With HSE06 hybrid DFT, we obtain for intermetallic Nb3Ir in Pm-3n (biaxially strained by +2.4% in the (111) plane, cell otherwise fixed) a calculated band gap of 0.00 eV. In experiments on unstrained Nb3Ir (Pm-3n), the band gap is 0 eV (a metal, no gap). With DFT (PBEsol), we obtain for intermetallic IrPb in Cmcm a calculated band gap of 0.00 eV. Calculations on PbHg2Te3 (lead mercury telluride) in P-3m1 with r2SCAN+rVV10 yield a calculated band gap of 0.00 eV. With mBEEF, we obtain for RuPt3Ni4Ge4 in P3m1 a calculated band gap of 0.00 eV. With HSE06 hybrid DFT, we obtain for Ca2AuO2Cl in R-3m ((0001) biaxial strain, ε = -2%) a calculated band gap of 3.94 eV. Calculations on ScGe2 in Cmcm (+1.12% shear strain between [100] and [001]) with HISS yield a calculated band gap of 0.00 eV. Experiment gives unstrained ScGe2 (Cmcm) a band gap of 0 eV (a metal, no gap). With TM, we obtain for ordered Mn8Sn0.5Ge0.5 in C2/m (uniaxial [010] strain of +3.6%) a calculated band gap of 0.00 eV. With DFT (PBEsol), we obtain for ordered CsAl0.5Ga0.5C2O6 in P-1 a calculated band gap of 4.12 eV. Calculations on SnGe2C4Si in I-4 with HSEsol yield a calculated band gap of 2.30 eV. Calculations on Ca2Cu2BiSb in P-4m2 with HSE06 hybrid DFT (remark: doubtful) yield a calculated band gap of 0.23 eV. With PBEsol+DMFT, we obtain for PrMo2Si2C in P4/mmm (-2.25% biaxial strain in the (001) plane) (remark: 4f levels left out) a calculated band gap of 0.00 eV. With GLLB-SC, we obtain for H2Ca2O3 in P-3m1 (-1.6% uniaxial strain along [11-20]) a calculated band gap of 7.73 eV. Calculations on intermetallic CoPd2CuSn4 in P3m1 (cell parameters taken from CoAu2CuSn4) with r2SCAN+rVV10 yield a calculated band gap of 0.00 eV. With HSE06 hybrid DFT, we obtain for Li2HfF6 in P-31m a calculated band gap of 9.92 eV. With HSE06 hybrid DFT, we obtain for intermetallic Mo2Al3 in I4/mmm (at p = 3 GPa) a calculated band gap of 0.00 eV. Calculations on Na4K2I5Cl in C2/m (shear strain of +2.4% between the [010] and [001] directions) with WC (remark: doubtful: the differences between the cells may be largely numerical noise or rounding) yield a calculated band gap of 3.56 eV. With HSE06 hybrid DFT, we obtain for PdPtSi2 (palladium platinum silicide) in P4mm (+1% axial strain along [100] at fixed cross-section) a calculated band gap of 0.00 eV. With r2SCAN meta-GGA, we obtain for Al3B4N6As in R3m ((0001) biaxial strain, ε = +1.6%) a calculated band gap of 0.00 eV. With HSE06 hybrid DFT, we obtain for Mg2Hg3Zn2Te7 (magnesium mercury zinc telluride) in R3m (biaxially strained by -2.25% in the (10-10) plane, cell otherwise fixed) a calculated band gap of 1.03 eV. Calculations on intermetallic V3Mo4 in I4/mmm ((110) biaxial strain, ε = -1.5%) with r2SCAN meta-GGA yield a calculated band gap of 0.00 eV. Calculations on Sn2Ge5Te7 in R-3m with HSE06 hybrid DFT yield a calculated band gap of 0.33 eV. Calculations on LaAlO in P4/nmm with OFR2 yield a calculated band gap of 0.00 eV. Calculations on Li2AuTaSe2S2 in Fmm2 with GW (G0W0@HSE06) yield a calculated band gap of 1.77 eV. With DD-r2SCANH, we obtain for Cs2H4AsPO8 in C2 a calculated band gap of 8.84 eV. With HSE06 hybrid DFT, we obtain for SbP3 in R3 a calculated band gap of 1.38 eV. Calculations on Cd5ZnS3Se3 in P3m1 ((10-10) biaxial strain, ε = -1.5%) with r2SCAN meta-GGA yield a calculated band gap of 1.17 eV. With N12-SX, we obtain for NaHg2GaS4 (sodium mercury gallium sulfide) in I-42m a calculated band gap of 1.79 eV. With vdW-DF3-opt2, we obtain for BaSrHfS4 (barium strontium hafnium sulfide) in Cmmm ((001) biaxial strain, ε = -0.5%) a calculated band gap of 0.68 eV. With DFT (PBEsol), we obtain for intermetallic Nb3Co2Cu in P4/mmm a calculated band gap of 0.00 eV. Calculations on ordered Si0.5Sn0.5 in P-3m1 (uniaxial [11-20] strain of +1%) with HSE06 hybrid DFT (remark: doubtful) yield a calculated band gap of 0.79 eV. With HSE06 hybrid DFT, we obtain for Bi2GeO5 in Cmc21 (uniaxial [010] strain of -1.2%) a calculated band gap of 3.78 eV. Experimentally, Bi2GeO5 (orthorhombic, Cmc21) has an optical gap of 3.35 eV (powder, nanostructure, from absorption edge near 370 nm, nanosheet microflowers, UV-vis diffuse reflectance). With LDA (VWN), we obtain for intermetallic MnFePdNi9 in P4mm a calculated band gap of 0.00 eV.